Calculated properties

Task: estimate the MACE-MPA-0+D3(BJ) (machine-learned potential) result for GaBPSb (P3m1) (+4.5% biaxial strain in the (0001) plane).
Answer: volume 21 Å^3/atom

Experiment gives In2ZnSe4 (I-4) a band gap of 1.82 eV (defect chalcopyrite, 298 K).
Q: What does PBE0@PBE give for defect chalcopyrite In2ZnSe4?
A: The calculated E_gap is 2.5 eV.

In experiments on K (Im-3m), the bulk modulus is 3.2 GPa (experimental value quoted from Kittel's table).
Task: estimate the DFT-PBEsol result for K (Im-3m).
Answer: bulk modulus B 4 GPa

Task: estimate the SevenNet-l3i5+D3(BJ) (machine-learned potential) result for ordered Sc0.25Ga0.25Al0.5N (P4mm).
Answer: lowest ω_opt(Γ) (< 0 if imaginary) 142.2 cm^-1

Q: What does DFT-PBE give for Ni3O2 (R-3m)?
A: The volume is 11 Å^3/atom.

Task: estimate the DFT-r2SCAN result for Pt2AgRu (P3m1).
Answer: bulk modulus B 219 GPa

Task: estimate the SCAN result for rock-salt YSe.
Answer: DOS near E_F (about ±0.2 eV) 0.483 states/eV per atom and mean Fermi velocity ⟨v_F⟩ 8.772 10⁵ m/s

Task: estimate the DFT-PBEsol result for cubic ZnNaF3.
Answer: electron effective mass 0.46 m₀

Q: What does DFT-PBEsol give for InFe2V (Fm-3m) (on the lattice of VFe2Al) (remark: doubtful: the average over energy may be far from the value at the Fermi level itself, and can even change the other way)?
A: The DOS near E_F (about ±0.2 eV) is 0.327 states/eV per atom.

Task: estimate the optB86b-vdW result for B2 AgSc.
Answer: DOS near E_F (about ±0.2 eV) 0.845 states/eV per atom, mean Fermi velocity ⟨v_F⟩ 4.365 10⁵ m/s, orientationally averaged unscreened plasma frequency 4.870 eV and ⟨ρλ⟩ (orientational average) 10.60 10⁻¹⁶ Ω m²

Task: estimate the DFT-PBEsol result for Al2SbP (P-4m2).
Answer: highest Γ-point phonon frequency of the simulation cell 383.3 cm^-1 and mixing energy relative to AlP and AlSb in the F-43m structure 70.39 meV per atom

Q: What does DFT-PBEsol give for In2AgNi3 (P-6m2)?
A: The lowest ω_opt(Γ) (< 0 if imaginary) is 54.36 cm^-1, the phonon contribution to the basal-plane electrical resistivity at 300 K is 18.40 μΩ·cm, the c-axis electron-phonon resistivity at 300 K is 8.698 μΩ·cm, the electron-phonon mass enhancement parameter λ is 0.208 and the electronic mean free path ℓ at 300 K is 11.46 nm.